DFT results

## NiAs-type AlAs (P63/mmc), -1% axial strain in the [0001] direction
GFN1-xTB (tight binding) results
remark: doubtful: it relaxed to a cell whose proportions differ from the given one's by over 8%
volume per atom: 16.7 A^3/atom
measured: unstrained AlAs (F-43m): volume 22.67 Å³/atom (diffraction)

## Al4S4SeTe (C2/m)
GGA-PBEsol results
volume per atom: 24.4 A^3/atom

## CoGeO3 (R32)
rigid-ion Morse (force field) results
volume per atom: 9.8 A^3/atom
measured: CoGeO3 (C2/c): volume 11.11 Å³/atom (diffraction)

## UCo5Si3 (P4/mmm)
r²SCAN results
remark: doubtful: it relaxed to a cell whose proportions differ from the given one's by over 8%
volume per atom: 13.0 A^3/atom

## Sr2PbO4 (P21/c)
MACE-MPA-0 (machine-learned potential) results
volume per atom: 18.0 A^3/atom
measured: Sr2PbO4 (Pbam): volume 15.47 Å³/atom (diffraction)

## OsO4 (I-42m)
rev-vdW-DF2 results
volume per atom: 16.1 A^3/atom
measured: OsO4 (C2): volume 16.43 Å³/atom (diffraction)

## UTi2 (Fd-3m)
r²SCAN results
volume per atom: 18.5 A^3/atom

## GdAgOSe (P4/nmm)
SevenNet-l3i5 (machine-learned potential) results
volume per atom: 19.0 A^3/atom

## HfZr2Se6 (P-31c)
r2SCAN+D3(BJ) results
volume per atom: 25.4 A^3/atom

## Cu2Al3 (P-3m1)
r²SCAN results
volume per atom: 14.5 A^3/atom

## Pb3Hg5Se8 (P3m1)
GGA-PBEsol results
volume per atom: 32.2 A^3/atom

## BaTa7O9 (P4/mmm)
r²SCAN results
volume per atom: 12.8 A^3/atom

## La2NiO4 (I4/mmm), +2% biaxial strain in the (001) plane
r²SCAN results
volume per atom: 13.8 A^3/atom
measured: unstrained La2NiO4 (I4/mmm): volume 13.61 Å³/atom (diffraction)

## BaSrCo4P8 (P4/mmm), at 6 GPa
GGA-PBEsol results
volume per atom: 15.8 A^3/atom

## Ca2ZnGe2O7 (P-421m)
r²SCAN results
volume per atom: 13.7 A^3/atom
measured: volume 13.66 Å³/atom (diffraction)

## C20H16Br2 (P-1), at 1.5 GPa
PET-OMat-S+D3(BJ) (machine-learned potential) results
volume per atom: 9.3 A^3/atom
measured: C20H16Br2 (P-1) at ambient pressure: volume 10.60 Å³/atom (133 K, diffraction)

## C2H6N10O2 (P-1), at 6 GPa
PET-OMat-S+D3(BJ) (machine-learned potential) results
remark: doubtful: it relaxed to a cell whose proportions differ from the given one's by over 8%
volume per atom: 7.6 A^3/atom
measured: C2H6N10O2 (P-1) at ambient pressure: volume 8.73 Å³/atom (153 K, diffraction)

## Sr2Rh2Ru (Immm)
GGA-PBEsol results
volume per atom: 21.8 A^3/atom

## KHCl2 (P21/m)
rev-vdW-DF2 results
remark: doubtful
volume per atom: 25.3 A^3/atom

## Nb11Ta (Cmmm), at 9 GPa
MACE-MPA-0 (machine-learned potential) results
volume per atom: 17.4 A^3/atom

## HgIn4As4S (R3m)
GGA-PBEsol results
volume per atom: 27.8 A^3/atom

## CsTlSnF6 (P312)
GGA-PBEsol results
volume per atom: 23.1 A^3/atom

## CaMnF6 (C2/m)
PET-OMat-S+D3(BJ) (machine-learned potential) results
volume per atom: 15.6 A^3/atom

## Co5Ga4Al (P4/mmm), +1.5% uniaxial strain along [110]
GGA-PBEsol results
volume per atom: 11.5 A^3/atom

## VCoGe2 (P4/nmm)
GGA-PBEsol results
volume per atom: 13.2 A^3/atom

## Ga2O3 (Pnma)
r2SCAN+D3(BJ) results
volume per atom: 11.3 A^3/atom
measured: Ga2O3 (C2/m): volume 10.44 Å³/atom (273 K, diffraction)

## Na2YBiO4 (P2/m)
MACE-MPA-0 (machine-learned potential) results
volume per atom: 15.0 A^3/atom

## TiMoGe2Si2 (F222)
optB88-vdW results
volume per atom: 15.2 A^3/atom

## As4SeS2 (R-3m)
rVV10 results
volume per atom: 22.5 A^3/atom

## CF4 (C2/c), at 4 GPa
DFT-LDA results
volume per atom: 9.4 A^3/atom
measured: CF4 (C2/c) at ambient pressure: volume 13.32 Å³/atom (diffraction)

## C3S8 (P-1), at 4.5 GPa
PET-OMat-S+D3(BJ) (machine-learned potential) results
volume per atom: 16.3 A^3/atom
measured: C3S8 (P-1) at ambient pressure: volume 20.98 Å³/atom (diffraction)

## ZrTeBrI (R3m)
r2SCAN+rVV10+SOC results
volume per atom: 32.9 A^3/atom